Simulation summary

rev-vdW-DF2 gives MnFeS2 (space group P-4m2) (remark: doubtful) a volume of 17 Å³ per atom.

LDA gives As2MnNiSr (space group I-4m2) (remark: doubtful) an energy of formation of -0.7 eV per atom.

LDA+U+SOC gives AsCdGdO (space group P4/nmm) (in the GdZnAsO lattice) a net moment of 1.7 μB per atom.

PBEsol predicts that Au3Cd (space group I4/mmm) (-1% uniaxial strain along [110]) has a volume of 17 Å³ per atom. As measured, unstrained Au3Cd (P4/mmm) has a volume of 17.46 Å³/atom (diffraction).

HSE06+D3(BJ) predicts that Al2NP (space group R3m) has a calculated smallest direct gap of 0.318 eV.

r2SCAN+SOC gives BaIrLa2 (space group R-3m) (ε_biax = +0.5% in the (0001) plane) a density of states within about 0.2 eV of the Fermi level of 0.890 states/eV per atom, an energy relative to the unstrained cell of 0.373 meV/atom and a mean in-plane stress, positive in tension of 0.298 GPa.

HSE06 predicts that Au2Al3Zn (space group Pn-3m) has a volume of 18 Å³ per atom.

HSE06 predicts that NaBiTi2O6 (space group C2/m) has a density of 4.597 g/cm³, a mean distance to the nearest neighbour of 1.930 Å, a lattice constant a of 10.80 Å, a lattice constant b of 5.404 Å, a lattice constant c of 5.642 Å and a β of the conventional cell of 111.7 °. As measured, Na0.5Bi0.5TiO3 (alloy, rhombohedral perovskite, R3c) has a density of 6.01 g/cm³ (ceramic, X-ray density, powder XRD Rietveld).